First-principles data

We ran PBE on Ta3S4 (C2/m) and found that its average volume per atom is 17.5 Å³/atom.
In the lab, Si2N2O (Cmc21) shows a = 8.891, b = 5.478, c = 4.83 Å (diffraction, on the paper's own axes). In the lab, unstrained Si2N2O (orthorhombic, Cmc21) shows a density of 2.81 g/cm³ (theoretical (full) density). When sinoite (Si2N2O) (under biaxial strain of -1% in the (001) plane) is calculated with LDA, the lattice parameter a is 8.776 Å, the unit cell dimension b is 5.429 Å, the lattice constant c is 4.845 Å, the density ρ is 2.882 g cm⁻³, the nearest-neighbor distance averaged over all atoms is 1.655 Å and the minimum distance from N to its nearest neighbors is 1.713 Å.
We ran PBE+U on KAlVO4 (Cm) and found that its lattice parameter a is 10.92 Å, its unit cell dimension b is 8.786 Å, its lattice constant c is 5.548 Å and its angle β between the conventional lattice vectors a and c is 117.8 °.
In the lab, BeO (P63mc) shows a highest zone-centre phonon of 1097 cm⁻¹ (bromellite, Raman). When wurtzite BeO (P63mc) is calculated with PBEsol (remark: without LO-TO splitting), the ω_max(Γ) is 871 1/cm.